LDA gives SrScAu2Ga2 (space group P-3m1) (on the lattice of SrYAu2Ga2) a density of states within about 0.2 eV of the Fermi energy of 0.476 states/eV per atom.
HSE gives Fe6ZnSi (space group P4/mmm) a magnetization M of 2.09 μB per atom.
rVV10 gives SeOF2 (space group P1) a calculated Eg^dir of 3.708 eV.
HSE gives RhMoV2 (space group P4/mmm) a density of states within about 0.2 eV of the Fermi energy of 0.874 states/eV per atom and a Fermi-surface average of vF of 3.646 10⁵ m/s.
r2SCAN+rVV10 gives ordered Sn0.25Si0.25Ge0.5 (space group Pm) (remark: doubtful: it includes the strain energy of another functional's geometry) a formation energy of 0.08 eV per atom.
GGA-PBEsol predicts that CdPt5P (space group P4/mmm) has a density of states within about 0.2 eV of the Fermi energy of 0.452 states/eV per atom.
PET-MAD-S 1.6 (machine-learned potential) predicts that YPt2Ga3 (space group P6/mmm) has a lowest zone-centre optic mode frequency (negative when imaginary) of -63.00 1/cm.
vdW-DF-C09 gives Co3Ta4 (space group P6/mmm) a density of states within about 0.2 eV of the Fermi energy of 0.934 states/eV per atom.
GGA-PBEsol gives Ti2W3NbC3 (space group P3m1) (lattice parameters set to NbW3Mo2C3 values) a resistivity ρ at 300 K of 32.3 uOhm cm.
LDA gives GeSnTeSe (space group Cm) (remark: doubtful: the gap is so narrow that the bands may be inverted) a CBM effective mass of 0.16 m0.
GGA-PBEsol gives LaMgNO (space group Pmc2_1) a G_Hill of 26.86 GPa, an aggregate Young's modulus Y (VRH) of 72.92 GPa, a Poisson's ratio from the Hill-averaged bulk and shear moduli of 0.358, an aggregate compressional wave velocity VP of 4.933 km/s and a transverse wave speed cT in a polycrystalline solid of 2.322 km/s.
LDA gives BiAlSe (space group P2_1/m) (+1.2% uniaxial strain parallel to [010]) an E(ε) − E(0) of 0.719 meV per atom and a σ (uniaxial, tension positive) of 0.738 GPa.
r²SCAN gives RbYS2 (space group R3m) a cell volume per atom of 27.5 Å³/atom. As measured, RbYS2 (R-3m) has a volume of 26.95 Å³/atom (302 K, diffraction).
GGA-PBEsol predicts that ordered Ga0.2Al0.8As (space group I-4) has a lowest zone-centre optic mode frequency (negative when imaginary) of 98.30 1/cm, an orientationally averaged electronic relative permittivity εr,∞ of 10.18, an average lattice thermal conductivity at room temperature of 38.59 W/(m K), a lattice thermal conductivity perpendicular to the c axis at room temperature of 39.08 W/(m K), a κL along the c axis at room temperature of 37.60 W/(m K) and an average lattice thermal conductivity of the isotopically pure crystal at room temperature of 38.87 W/(m K).
GGA-PBEsol gives ordered RbI0.5Cl0.5 (space group Amm2) a formation energy of -1.78 eV per atom.
GGA-PBEsol gives PtTiSi (space group Pnma) a G_Hill of 104.9 GPa, an aggregate Young's modulus Y (VRH) of 268.9 GPa, a Poisson's ratio from the Hill-averaged bulk and shear moduli of 0.282, an aggregate compressional wave velocity VP of 5.789 km/s, a transverse wave speed cT in a polycrystalline solid of 3.188 km/s and a θD from the mean sound velocity of 433.4 K.
HSE gives AlZnSbTe (space group R3m) (+2% uniaxial strain parallel to [1-100]) a calculated VBM–CBM gap of 1.90 eV.
r²SCAN predicts that CaSbNO2 (space group Ima2) (remark: without LO-TO splitting) has a maximum zone-center phonon frequency (no LO-TO splitting) of 883 1/cm.
GGA-PBEsol gives PdIrSc2 (space group Cmmm) a density of states within about 0.4 eV of the Fermi energy of 0.570 states/eV per atom.
HSE gives Pd2In3 (space group P-3m1) a calculated VBM–CBM gap of 0.00 eV.
r²SCAN predicts that Al3GaN3As (space group P3m1) (-0.8% isotropic strain within the (0001) plane) has a density of states within about 0.2 eV of the Fermi energy of 0.099 states/eV per atom and an E(ε) − E(0) of 1.677 meV per atom.
r2SCAN+D3(BJ) predicts that CaAt2 (space group P-3m1) has a cell volume per atom of 43.4 Å³/atom.
LDA predicts that hexagonal Ga2S3 (space group P61) (+2% biaxial strain in the (0001) plane) has a calculated Eg^dir of 1.601 eV. Experimentally, unstrained Ga2S3 (Cc) has a band gap of 3.2 eV.
r2SCAN+rVV10 gives Ni2AgGe (space group P4/mmm) a cell volume per atom of 12.8 Å³/atom.
GGA-PBEsol predicts that Sn2InCu3Au3Pd3 (space group P-1) has a formation energy of -0.23 eV per atom.
RPA@r2SCAN predicts that VWSi2 (space group P-6m2) has a formation energy of -0.12 eV per atom.
GGA-PBEsol gives In2YKCl6 (space group R3) a calculated VBM–CBM gap of 3.58 eV.
MACE-MPA-0 (machine-learned potential) predicts that Zn6CdTe7 (space group R3m) has a cell volume per atom of 30.8 Å³/atom.
r²SCAN gives infinite-layer CuSrO2 a length of lattice vector a of 3.905 Å, a unit-cell edge length c of 3.450 Å, a density of 5.780 g/cm³, a mean NN distance of 2.116 Å, a minimum first-shell distance around Sr of 2.605 Å and a d_max from Sr to its first coordination shell of 2.605 Å. In experiments on it, a = 3.93, c = 3.43 Å (tetragonal). In experiments on CuSrO2 (Cmcm), the density is 5.32 g/cm³ (single crystal, X-ray density).
PET-OMAD-S (machine-learned potential) gives GaMgPt2 (space group P4/mmm) a B0 of 148 GPa.
r²SCAN predicts that Sn2Ge9Pb (space group P3m1) has a formation energy of 0.10 eV per atom.
PET-OMAD-S (machine-learned potential) gives CaInAlGe2 (space group P3m1) a G_Hill of 25.00 GPa, an aggregate Young's modulus Y (VRH) of 64.60 GPa, a single-crystal elastic constant C11 of 102.7 GPa, a single-crystal elastic constant C12 of 38.87 GPa, a single-crystal elastic constant C13 of 30.68 GPa and a single-crystal elastic constant C33 of 70.37 GPa.